## Nb1 Se4 W1, free-standing 2D crystal, on the lattice of NbWS4
r²SCAN results
density of states within about 0.2 eV of the Fermi level: 0.589 states/eV per atom

## Al1 Ga1 In1 O6 Sc1 (space group Cm), +2.4% biaxial strain in the (001) plane
PBEsol results
lattice constant a: 13.16 Å
lattice constant b: 3.245 Å
lattice constant c: 5.852 Å
density: 4.796 g/cm³
mean distance to the nearest neighbour: 1.876 Å
shortest distance from O to its first shell of neighbours: 1.780 Å

## Ga3 In1 S4 (space group P3m1)
HSE06 results
calculated smallest direct gap: 1.986 eV

## Nb2 O6 Sn1 (space group P-3m1)
PBEsol results
density: 6.563 g/cm³
mean distance to the nearest neighbour: 2.055 Å
lattice constant a: 3.610 Å
lattice constant c: 8.978 Å
mean distance from the Sn site to its 8 nearest neighbours: 2.474 Å

## ZrTi2 (space group P6/mmm), +0.5% biaxial strain in the (0001) plane
SevenNet-0 (machine-learned potential) results
energy relative to the unstrained cell: 0.168 meV/atom
mean in-plane stress, positive in tension: 0.275 GPa

## Hf3Si4C3Ge4 (space group R3m)
SevenNet-0 (machine-learned potential) results
remark: doubtful: it includes the strain energy of another functional's geometry
formation energy: 0.14 eV/atom

## Se1 Sn4 Te7 (space group P3m1)
r²SCAN results
remark: doubtful: it includes the strain energy of another functional's geometry
formation energy: -0.03 eV/atom

## Mo1 Te4 W1 (space group P-6m2), +3% biaxial strain in the (0001) plane, other dimensions held
rev-vdW-DF2 results
remark: doubtful
energy relative to the unstrained cell: 20.87 meV/atom

## GaAl3O6 (space group R-3), +2% biaxial strain in the (0001) plane
PBE results
volume: 9.9 Å³/atom

## CaMn2Ge2 (space group I4/mmm)
PBE results
magnetic moment: 0.89 μB/atom

## O3-potassium chromium disulfide, -2.4% biaxial strain in the (0001) plane
r²SCAN results
magnetic moment: 0.75 μB/atom

## Al1 As1 B3 N3 (space group Imm2)
LDA results
electron effective mass: 0.57 m_e

## F4 Mn1 Na1 (space group P2_1/c), +3% biaxial strain in the (001) plane, other dimensions held
PET-OMat-S (machine-learned potential) results
energy relative to the unstrained cell: 6.910 meV/atom
mean in-plane stress, positive in tension: 2.453 GPa

## La2MoN2O2 (space group P-6m2)
SevenNet-l3i5 (machine-learned potential) results
remark: doubtful: it relaxed to a cell whose proportions differ from the given one's by over 8%
volume: 16.9 Å³/atom

## Cr6 Ga1 Pb1 (space group Pm-3)
PET-OMat-S (machine-learned potential) results
volume: 13.3 Å³/atom

## matlockite-type SrFBr (space group P4/nmm)
GW (G0W0 from PBE) results
calculated band gap: 7.64 eV

## Cl2 Cu1 F1 V1 (space group C2/m), at 1.5 GPa
r²SCAN results
longest distance from Cu to its first shell of neighbours: 2.394 Å
change in volume: -2.948 %

## Ag3 Au1 (space group Cmmm), +3% uniaxial strain along [001]
rSCAN results
remark: doubtful
mean Fermi velocity: 11.98 10⁵ m/s

## barium monosilicide (BaSi) (space group Cmcm), +3% biaxial strain in the (001) plane
PBE results
volume: 33.4 Å³/atom
experiment: unstrained BaSi (Cmcm): volume 30.97 Å³/atom (diffraction)

## zinc(II) selenide (ZnSe)
PBE results
bulk modulus: 57 GPa
experiment: bulk modulus 62.4 GPa (zincblende)

## Y1 Zn1 (space group Pm-3m), on the lattice of YCu
PBEsol results
elastic constant C44: 57.30 GPa
Poisson's ratio (Hill average): 0.308
longitudinal speed of sound in a polycrystal: 4.723 km/s
transverse speed of sound in a polycrystal: 2.489 km/s
elastic Debye temperature: 304.4 K
experiment: unstrained Y1 Zn1 (Pm-3m): C44 47.3 GPa (single crystal, single-crystal measurement), Debye temperature 306.8 K (single crystal, from elastic constants, single-crystal elastic constants)

## stannic oxide (SnO2) (space group P6_222)
WC results
remark: doubtful
hole mass (harmonic mean over directions): 6.625 m_e

## Hf2 O10 Zr3 (space group I4/mmm), +1.5% biaxial strain in the (001) plane
PBE results
electron effective mass: 0.89 m_e

## Nb2 Ni1 S5 (space group Cmcm)
LDA results
density of states within about 0.4 eV of the Fermi level: 0.285 states/eV per atom

## GeSi2C3 (space group P3m1)
r²SCAN+rVV10 results
density of states within about 0.2 eV of the Fermi level: 0.225 states/eV per atom

## Ru4GeSi (space group P-6m2)
r²SCAN results
magnetic moment: 0.41 μB/atom

## In1 Li1 Sb2 Sn1 (space group P-4m2)
WC results
formation energy: -0.01 eV/atom

## YScN2 (space group P4/mmm)
r²SCAN results
remark: without LO-TO splitting
highest zone-center phonon: 530 cm-1

## delta-niobium mononitride
TPSS results
remark: doubtful: the pseudopotential, basis or grid may have caused an error
volume: 11.1 Å³/atom
experiment: volume 10.47 Å³/atom (diffraction)

## cubic perovskite LAO
HSE06 results
calculated smallest direct gap: 5.062 eV
experiment: LaAlO3 (R-3c): band gap 5.6 eV (single crystal, optical measurement)

## alpha-GeTe (space group R3m)
rVV10 results
shear modulus (Hill average): 21.29 GPa
Young's modulus (Hill average): 52.66 GPa
elastic constant C11: 82.05 GPa
elastic constant C12: 19.42 GPa
elastic constant C13: 20.27 GPa
experiment: shear modulus 23.4 GPa (ultrasonic pulse-echo time of flight), Young's modulus 58.5 GPa (rhombohedral, ceramic, 300 K, derived from ultrasonic sound velocities)

## Hf1 Pt1 Se4 (space group P2/m)
PBE+rVV10L results
remark: doubtful: it includes the strain energy of another functional's geometry
formation energy: -0.76 eV/atom